DFT results

LDA run on Na3PO4 (I-42m), on the lattice of Na3VO4 finished: lowest optical phonon at the zone centre (negative if imaginary) = 134.6 cm⁻¹
Stillinger-Weber (force field) run on rhombohedral ordered ZnS0.5Te0.5 (R3m, #160), +1.6% biaxial strain in the (0001) plane, other dimensions held (remark: without LO-TO splitting) finished: top optical phonon = 403 cm-1
PBEsol run on TaSiC2 (P3m1), -1.2% uniaxial strain along [0001] finished: volume = 12.1 Å³/atom
SevenNet-0 (machine-learned potential) run on monoclinic Zr4CN (P2/c, #13) (remark: without LO-TO splitting) finished: top optical phonon = 579 cm-1
PET-OMAD-S (machine-learned potential) run on monoclinic Ag2YPS4 (C2/m, #12) finished: bulk modulus = 77 GPa
PET-OMat-S (machine-learned potential) run on cubic AgCuNiAl (F-43m, #216) finished: energy of formation = -0.13 eV/atom
PBE run on hexagonal ordered Ge1.5Si1.5N4 (P-6, #174) finished: volume = 11.6 Å³/atom
PET-OMat-S (machine-learned potential) run on tetragonal SrMgTa2N4 (I-4m2, #119) finished: lowest optical phonon at the zone centre (negative if imaginary) = -110.0 cm⁻¹
PET-OMAD-S+D3(BJ) (machine-learned potential) run on monoclinic In2Al5PAs6 (Cm, #8) finished: volume = 23.2 Å³/atom
PBE run on rhombohedral TiBiFe2O6 (R3, #146), -0.75% uniaxial strain along [11-20] (remark: doubtful: the cells may differ in a second way, such as a distortion that only some of them made, so their differences needn't come from the stated change) finished: net moment = 0.04 μB/atom
r2SCAN run on trigonal BaSr2MgGe2O8 (P-3m1, #164), on the lattice of BaSr2MgSi2O8 finished: computed band gap = 4.98 eV
PBE0@PBE run on orthorhombic GeZr3O8 (Amm2, #38) finished: computed smallest direct gap = 4.862 eV
LDA run on Y4InN5 (Immm) (remark: doubtful: it includes the strain energy of another functional's geometry) finished: energy of formation = -1.72 eV/atom
PBE+D3(BJ) run on tetragonal ordered Zn0.25Cd0.75Se (I-42m, #121), -2.4% uniaxial strain along [110] (remark: without LO-TO splitting) finished: top optical phonon = 198 cm-1
r2SCAN run on MgO (magnesium oxide) finished: shear modulus (Hill average) = 138.3 GPa, Young's modulus (Hill average) = 326.8 GPa, elastic constant C11 = 320.8 GPa, elastic constant C12 = 96.20 GPa, elastic constant C44 = 158.9 GPa; vs observed: shear modulus 131 GPa, Young's modulus 310 GPa (NaCl type, polycrystal), C11 289.2 GPa (rock-salt, single crystal, 293 K), C12 93 GPa (periclase, single crystal, 298 K), C44 156.1 GPa
r2SCAN run on tetragonal Li6SiWS8 (P-42m, #111) (remark: doubtful: it includes the strain energy of another functional's geometry) finished: energy of formation = -1.11 eV/atom
PBEsol run on cubic LaB6 (lanthanum hexaboride) (Pm-3m, #221), at 2 GPa (remark: without LO-TO splitting) finished: top optical phonon = 1312 cm-1; vs observed: LaB6 (Pm-3m) at ambient pressure: highest zone-centre phonon 1258 cm⁻¹ (single crystal, A1g mode, highest of the Raman-active modes, Raman scattering)
PBE run on monoclinic Er2CoSn2 (C2/m, #12) finished: lattice constant a = 10.79 Å, lattice constant b = 4.384 Å, lattice constant c = 10.79 Å, β of the conventional cell = 116.5 °
PBE run on orthorhombic TiCoPtRu (Pmmm, #47) finished: density of states within about 0.2 eV of the Fermi level = 1.022 states/eV per atom, mean Fermi velocity = 3.313 10⁵ m/s
PBE+D3(BJ) run on trigonal Mo2V2S5Se3 (P3m1, #156), +0.8% uniaxial strain along [1-100] finished: net moment = 0.14 μB/atom
PET-OMat-S (machine-learned potential) run on orthorhombic Tl5RbCl5Br (Pmmm, #47) finished: volume = 35.9 Å³/atom
PW91 run on nickeline (NiAs) (P63/mmc), +2% biaxial strain in the (10-10) plane, other dimensions held finished: computed band gap = 0.00 eV; vs observed: unstrained NiAs (niccolite, P63/mmc): band gap 0 eV (metallic, no gap)
PBE+U run on monoclinic Tl2Hf2MnF14 (C2/m, #12) finished: volume = 16.5 Å³/atom
PBE0 run on Al4Te2SeS (Pm) finished: computed band gap = 2.84 eV